First-principles data

According to DFT-PBEsol, monoclinic HfO2 (P21/c) (under 2.5 GPa pressure) has a longest Hf bond length in the first coordination shell of 2.213 angstrom and a (V − V0)/V0 of -1.418 %.
At the SevenNet-0 (machine-learned potential) level, LuTaO4 (P21/c) shows an enthalpy of formation of -3.32 eV/atom.
According to SevenNet-l3i5 (machine-learned potential), Pb2SbTaS6 (C2/m) has an average volume per atom of 25.0 Å3/atom.
At the DFT-PBEsol level, cubic BaTiO3 (Pm-3m) (+2% axial strain in the [001] direction) shows a directionally averaged hole effective mass (harmonic mean) of 1.127 mₑ, a strain-induced change in total energy of 3.815 meV per atom and a uniaxial stress (tension positive) of 4.763 GPa.
At the DFT-PBEsol level, Li2TaNbO6 (R-3) ((0001) biaxial strain, ε = +2.4%) shows a calculated minimum direct band gap of 2.863 eV.
According to DFT-PBEsol, In (I4/mmm) (remark: doubtful) has an average volume per atom of 25.7 Å3/atom. Measurements on In (I4/mmm) find a volume of 26.02 Å³/atom (diffraction).
According to RPBE, Eu4Ag3InAs4 (P-6m2) (at 1.5 GPa) has a net magnetization of 2.39 μ_B/atom.
At the DFT-PBE level, In2GaAlO6 (Cm) ((001) biaxial strain, ε = +2%) shows a strain-induced change in total energy of 5.158 meV per atom and an average in-plane normal stress (+ tensile, − compressive) of 3.651 GPa.